TbNi2B2 (C2/c): calculated and measured properties

Volume. Calculations give 12.04 Å³/atom with r2SCAN and 12.19 Å³/atom with PBE. In the lab it is 12.12 Å³/atom (diffraction).